- LaLuTa2O8 (P2, no. 3): LAK (remark: doubtful) harmonic mean of the directional hole effective masses 2.542 m_e
- Mg5ZnO6 (Cmmm), Cu substituting for Mg (site 3 of 3), 1 in 20: PW91 net spin magnetisation per cell 1 μB, largest on-site spin moment 0.578 μB
- La2Zn (I4/mcm): PBEsol second-order elastic constant C33 62.08 GPa, second-order elastic constant C44 20.75 GPa, frequency of the highest optical mode at Γ in the computed cell 215.8 cm^-1, Poisson's ratio from the Hill-averaged bulk and shear moduli 0.292, vL (polycrystal) 3.178 km/s, isotropic aggregate VS 1.724 km/s
- Hf2TiNb3N6 (P3m1), O substituting for N (site 6 of 6), 16.7% O: PBE DOS within ~0.4 eV of EF 0.359 states/eV per atom
- MgGeBr6 (R3), sheet, 2 layers: PBEsol+D3(BJ) (remark: doubtful) harmonic mean of the directional hole effective masses 0.979 m_e
- Al4GeO8 (C2/m, no. 12), neutral interstitial Al (Al_{i}), 26 atoms per supercell, pure elements as reference: PET-OMat-S+D3(BJ) (machine-learned potential) E_f 0.4 eV
- MgTaNbO6 (P-421m): SCAN theoretical Eg 2.8 eV
- Si3CGe2 (Cm, no. 8), neutral C vacancy (VC), 30 atoms per supercell, pure elements as reference: PET-OMAD-S (machine-learned potential) E_f 0.7 eV
- HfC, (001) film, about 9 Å thick, with Nb for the outermost Hf: PBEsol work function Φ 4.0 eV
- BiSbSTe2 (R3m): PET-OMat-S+D3(BJ) (machine-learned potential) (remark: without LO-TO splitting) highest Γ-point phonon frequency 207 cm^-1
- 2H-tungsten disulfide (P6_3/mmc, no. 194), 2D form, 3-layer: r2SCAN+rVV10 VBM depth below vacuum 5.4 eV [experiment: WS2 (R3m): ionisation energy = 5.74 eV (film, 1 layer)]
- SnMgO2 (P2_1/m, no. 11), (010) facet, thickness t = 7.0 Å: PBE+D3(BJ) electron affinity 2.9 eV
- MgAl (Fd-3m), (001) surface, 8.5 Å film: LDA (remark: doubtful: it includes the strain energy of another functional's geometry) surface energy 1.0 J/m^2
- TiSn3S4Te4 (R3m): PBEsol (remark: doubtful) c-axis length 18.59 Å
- ordered W0.75Mo0.25S2 (Pmm2, no. 25), P at the S position (PS) (site 1 of 4), 1-in-16 replacement: SevenNet-l3i5+D3(BJ) (machine-learned potential) substitution energy E_sub 1.1 eV
- ordered In0.5Ga0.5S (P-6m2, no. 187): PBE+D3(BJ) length of lattice vector a 3.735 Å, c-axis length 15.73 Å
- Ga2AlAs3 (Imm2, no. 44), (010) facet, thickness t = 6.0 Å: r2SCAN+D4 VBM depth below vacuum 5.5 eV
- copper gallium sulfide (CuGaS2) (P4/mmm, no. 123): PBEsol+D3(BJ) DOS within ~0.4 eV of EF 0.369 states/eV per atom
- NaFeAs (P4/nmm), (100) surface, 3.9 Å film: WC (remark: doubtful) surface energy 1.1 J/m^2
- HfTaC2 (R-3m, no. 166), Zr at the Hf position (ZrHf), 1-in-7 replacement: LDA (remark: doubtful) substitution energy E_sub 0.1 eV
- rock-salt zirconium nitride (Fm-3m, no. 225), (001) facet, thickness t = 11.4 Å: r2SCAN+rVV10 work function Φ 2.3 eV [experiment: ZrN (Fm-3m): work function = 3.9 eV]
- HfSn2Se6 (C2/m, no. 12), 2D form, 1 layer thick: LDA (remark: doubtful: it includes the strain energy of another functional's geometry) formation energy from the elements -0.6 eV atom⁻¹
- GaAs, (110) film, about 8 Å thick, with Sb for the outermost As: PBE electron affinity 3.8 eV
- InGa2SbAs2 (P3m1, no. 156): PBE V/N 28 A^3/atom
- InGaSSe (P-6m2, no. 187), neutral interstitial Ga (Ga_{i}), supercell of 32 atoms: PBE+D3(BJ) max. displacement of host atoms 0.246 Å
- Cu2GaAlO4 (P-3m1), (11-20) surface, 4.4 Å film: PBEsol electron affinity 3.8 eV
- silver (Ag) (Fm-3m, no. 225), (110) facet, thickness t = 10.0 Å: LDA (remark: doubtful: it includes the strain energy of another functional's geometry) surface energy 1.4 J/m^2 [experiment: Ag (Fm-3m): mean surface energy = 1.14 J/m² (crystal-vapour)]
- K2Au3, thin film exposing the (100) face, thickness ≈ 7 Å, Ni substituted for the outermost Au: PBEsol net magnetization 0.3 μB per atom
- KRb3Hg2O4 (Amm2): PBE+U effective mass of electrons 0.74 m_e
- MoSSe (P3m1, no. 156), 2D form, 1 layer thick: r2SCAN+rVV10 (remark: doubtful) electron affinity 3.8 eV
- R8 germanium: PBE DOS within ~0.4 eV of EF 0.144 states/eV per atom
- ordered AlP0.2As0.8 (R3m, no. 160): PBE harmonic mean of the directional hole effective masses 0.261 m_e, G_VRH 41.17 GPa, polycrystalline Young's modulus (Hill) 103.3 GPa, second-order elastic constant C11 132.6 GPa, second-order elastic constant C12 43.00 GPa